First-principles data

(211) MoYB₄ surface in Pbam, No. 55 by DFT-r2SCAN => work function φ 4.01 eV
CaSr₃O₄ in Pm3̄m, No. 221 by PBE0 => calculated minimum vertical gap between the valence and conduction bands 5.60 eV, mass density 4.66 g/cm^3, ΔE vs. competing phases 35 meV atom⁻¹
(131) Al₅Ge surface in Cmmm, No. 65 by DFT-PBEsol => surface energy per unit area 0.84 J m⁻²
Al₄GeC₄ in P6₃mc, No. 186 by DFT-HSE06 => calculated minimum vertical gap between the valence and conduction bands 2.42 eV, calculated band gap including spin-orbit coupling 1.61 eV
anti-Th3P4-type Bi₃Nd₄ by DFT-r2SCAN (remark: 4f moments left out) => total magnetic moment per atom 0.36 Bohr magnetons per atom
full-Heusler GaCrCo₂ by DFT-r2SCAN => total magnetic moment per atom 0.78 Bohr magnetons per atom; vs measured: saturation moment per atom 0.7525 μB
Ta₂TiC₃ in P3̄m1, No. 164 by DFT-r2SCAN => E_f -0.82 eV/atom
RbAlSiO4 in Pna21 by DFT-r2SCAN => mass density 3.16 g/cm^3, ΔE vs. competing phases -49 meV atom⁻¹, energy of cohesion 5.94 eV/atom; vs measured: density 3.14 g/cm³
(114) Sn₄PdLi surface in I4/mcm, No. 140 by r2SCAN+rVV10 => surface energy per unit area 0.59 J m⁻²
Mo₁₆CoMg₇O₃₂ in I4̄2m, No. 121 by r2SCAN+U => shear modulus 43 GPa, Young's modulus E 118 GPa
ZnBe2S3 in Cmc21 by DFT-r2SCAN => mass density 3.10 g/cm^3, ΔE vs. competing phases 13 meV atom⁻¹, energy of cohesion 4.11 eV/atom
Pt₂BiTe₃ in P3̄m1, No. 164 by r2SCAN+rVV10 => mass density 10.71 g/cm^3, ΔE vs. competing phases 4 meV atom⁻¹, energy of cohesion 4.11 eV/atom, density of states at the Fermi level 0.40 per eV per atom
orthorhombic lanthanum gallate in Pnma, No. 62 by DFT-r2SCAN => mass density 7.21 g/cm^3, ΔE vs. competing phases -16 meV atom⁻¹, energy of cohesion 6.02 eV/atom; vs measured: density 7.208 g/cm³ (perovskite, from unit-cell volume)
InSc₃O₆ in R3̄, No. 148 by DFT-r2SCAN => mass density 4.68 g/cm^3, energy of cohesion 6.45 eV/atom
PtCaSi in P2₁/c, No. 14 by DFT-r2SCAN => E_f -1.05 eV/atom
(010) NiV₂₃Sc₄Ge₂₄ surface in C2, No. 5 by DFT-r2SCAN => surface energy per unit area 1.66 J m⁻²